DFT results

Formula; Symmetry; System; Theory; Remark; Result; observed
LaAg2Si2; I4/mmm; -; DFT (PBEsol); -; mean atomic volume 19.1 A^3/atom; volume 19.63 Å³/atom (diffraction)
trigonal GaAl2N3; P-3m1, trigonal; uniaxial strain ∥ [11-20]: -1%; MACE-MPA-0 (machine-learned potential); -; mean atomic volume 8.8 A^3/atom; -
monoclinic CsGaTe2; C2/c, monoclinic; -; DFT (PBEsol); without LO-TO splitting; maximum zone-center phonon frequency (no LO-TO splitting) 228 cm-1; -
CdZnS2; R3m; -; HISS; -; mean atomic volume 22.2 A^3/atom; -
Heusler Co2MnGa; Fm-3m, cubic; -; HSE12; -; "electronic DOS in a window of about ±0.2 eV centered on the Fermi energy 0.201 states/eV per atom; spin polarisation of the electronic states near the Fermi level 12.17 %; maximum site-projected spin moment 4.137 μ_B"; ordered moment 3 μB (L21, for Mn)
orthorhombic perovskite BiInO3; Pna21, orthorhombic; +0.5% equibiaxial strain in (010); hybrid DFT (HSE06); -; calculated band gap 4.23 eV; -
Li2ZnSiS4; Pmn21; -; DFT (r2SCAN); -; static ε_r 7.0; -
tetragonal ordered TiRhSb0.5As0.5; P-4m2, tetragonal; -; MGGAC; doubtful; effective mass of electrons 0.61 m₀; -
monoclinic ordered Cs0.5Rb0.5HS; Pm, monoclinic; -; DD-PBE0; -; calculated E_g (direct) 5.817 eV; -
tetragonal perovskite SrRuO3; I4/mcm, tetragonal; ε_biax = +1% in the (110) plane, all other strains zero; TASK; -; magnetization M 0.44 μB per atom; unstrained SrRuO3 (orthorhombic distorted perovskite (GdFeO3 type), Pnma): saturation moment per atom 0.28 μB (high-field magnetization)
monoclinic TaNbTiSi6; P2, monoclinic; -; r2SCAN+SOC; -; mean atomic volume 14.3 A^3/atom; -
trigonal ordered Sn0.25Ge0.125Si0.625; P3m1, trigonal; +1.6% equibiaxial strain in (0001); WC; doubtful: the average over energy may be far from the value at the Fermi level itself, and can even change the other way; electronic DOS in a window of about ±0.2 eV centered on the Fermi energy 0.094 states/eV per atom; -
rhombohedral HfS2; R-3m, rhombohedral; at 1.5 GPa; DD-r2SCANH; -; calculated E_g (direct) 2.953 eV; -
tetragonal Sr2FeO2F2; I4/mmm, tetragonal; uniaxial strain ∥ [110]: -3.6%; DFT (r2SCAN); without LO-TO splitting; maximum zone-center phonon frequency (no LO-TO splitting) 542 cm-1; -
hexagonal ZrPtGe; P-6m2, hexagonal; -; PET-OMat-S (machine-learned potential); -; lowest optical phonon frequency at Γ (imaginary shown as negative) 88.67 cm-1; -
rhombohedral K4CdAsP; R3m, rhombohedral; -; hybrid DFT (HSE06); -; calculated band gap 1.41 eV; -